hexagonal manganese bismuth in No. 194, no spin / RPBE / density of states within about 0.4 eV of the Fermi energy 1.235 states/eV per atom
orthorhombic GaAl$_{2}$P$_{3}$ in No. 44 / PBE / atomic volume 20.9 Å³ per atom
ScBP2 in P-3m1, at 5 GPa / r²SCAN+rVV10 / density of states within about 0.2 eV of the Fermi energy 0.234 states/eV per atom
AlPb2TaO6 in Fm-3m / PBEsol / heat of formation -2.32 eV/atom
α-GeTe in R3m, +1.5% uniaxial strain along [11-20] / PBE / strain energy 1.195 meV per atom / uniaxial tensile stress (negative in compression) 0.985 GPa
Ru in Fm-3m / r²SCAN / compression modulus 334 GPa [lab value: Ru (hcp, P63/mmc): bulk modulus 320.8 GPa]
tetragonal Ba$_{2}$YCu$_{3}$O$_{8}$ in No. 123, at 8 GPa / PBEsol / density of states within about 0.4 eV of the Fermi energy 0.470 states/eV per atom
rhombohedral InSc$_{3}$AlN$_{5}$ in No. 160 / MACE-MPA-0 (machine-learned potential) / compression modulus 200 GPa
rhombohedral GdScTe$_{2}$ in No. 166 / PBE / net magnetic moment μ 1.68 μB/atom
PbSiGe2 in P-4m2, on the lattice of SnSiGe2 / PBE / C$_{44}$ 37.30 GPa
hexagonal SnZnSSe in No. 187, at 4 GPa / rev-vdW-DF2 / atomic volume 24.9 Å³ per atom
CdI2-type platinum diselenide / PW91 (remark: doubtful) / mean Fermi speed 4.720 10⁵ m/s
TaNbP2 in Imm2, +3% shear strain between [010] and [100] / LAK / computed E$_{g}$ 0.00 eV
tetragonal PbGeO$_{2}$ in No. 129 / r²SCAN / harmonic mean of the directional hole effective masses 1.231 m_0
orthorhombic LiAlPb$_{2}$O$_{6}$ in No. 25 / PBEsol (remark: doubtful: it includes the strain energy of another functional's geometry) / heat of formation -1.33 eV/atom
Y3GaAl2N6 in P3m1 / PBEsol / computed minimum direct band gap 1.740 eV
cubic EuCdTi$_{2}$O$_{6}$ in No. 225, at 12 GPa / PBEsol / lattice parameter a 7.585 Å / ρ 6.943 g/cm3 / mean nearest-neighbour distance 2.053 Å / average nearest-neighbor distance at the 12-coordinate Cd site 2.682 Å
monoclinic NbSn$_{2}$Te$_{6}$ in No. 12 / PET-OMat-S (machine-learned potential) / atomic volume 31.4 Å³ per atom
rhombohedral InGaO$_{3}$ in No. 161 / LDA / atomic volume 10.8 Å³ per atom [lab value: InGaO3 (P63/mmc): volume 11.42 Å³/atom (diffraction)]
tetragonal GeSc$_{2}$Se$_{2}$Te$_{2}$ in No. 119, -2% biaxial strain in the (001) plane / r²SCAN / conduction-band effective mass 0.46 m_0
Pb2TeS in R-3m, +2% uniaxial strain along [11-20] / LDA / strain energy 1.967 meV per atom / uniaxial tensile stress (negative in compression) 1.141 GPa
AlGa3Sb4 in Cm / LDA / average nearest-neighbor distance at the 4-coordinate Sb site 2.631 Å
In3P2As in P3m1, +2% biaxial strain in the (0001) plane / PBE0 / computed minimum direct band gap 1.774 eV
tantalum(IV) sulfide, 2D form, -0.75% biaxial strain in its plane / PBE / density of states within about 0.2 eV of the Fermi energy 0.726 states/eV per atom / strain energy 1.734 meV per atom / average in-plane stress (tensile positive) -1.245 N/m
rhombohedral ScAl$_{3}$O$_{6}$ in No. 146, -1.5% biaxial strain in the (0001) plane, other dimensions held / rSCAN / computed minimum direct band gap 6.042 eV
orthorhombic YSc$_{3}$Ga$_{2}$N$_{6}$ in No. 25 / PET-MAD-S 1.6+D3(BJ) (machine-learned potential) / lowest zone-centre optic mode frequency (negative when imaginary) -105.5 cm-1
trigonal Zr$_{2}$N$_{2}$S in No. 164 / HSE06@PBE / computed E$_{g}$ 1.65 eV [lab value: Zr2N2S (P63/mmc): optical gap 2.9 eV (film, nanostructure, 99 nm, ellipsometry)]
tetragonal NbTiN$_{2}$ in No. 123, +1% biaxial strain in the (100) plane / WC / density of states within about 0.2 eV of the Fermi energy 0.449 states/eV per atom / mean Fermi speed 7.972 10⁵ m/s
tetragonal sodium lanthanum tungstate in No. 82, +3% uniaxial strain along [001], other dimensions held / PET-OMat-S (machine-learned potential) / strain energy 3.554 meV per atom / uniaxial tensile stress (negative in compression) 2.566 GPa
orthorhombic ordered Sn$_{0.5}$Ge$_{0.5}$ in No. 22, -3.6% biaxial strain in the (100) plane, other dimensions held / PET-MAD-S 1.6 (machine-learned potential) / strain energy 31.42 meV per atom / average in-plane normal stress (+ tensile, − compressive) -6.618 GPa
monoclinic ordered In$_{0.5}$Al$_{1.5}$O$_{3}$ in No. 8, -1.6% biaxial strain in the (001) plane / SevenNet-l3i5 (machine-learned potential) / strain energy 2.297 meV per atom / average in-plane normal stress (+ tensile, − compressive) -2.330 GPa
Rb2Se in P63/mmc, at 0.5 GPa / WC / harmonic mean of the directional hole effective masses 0.578 m_0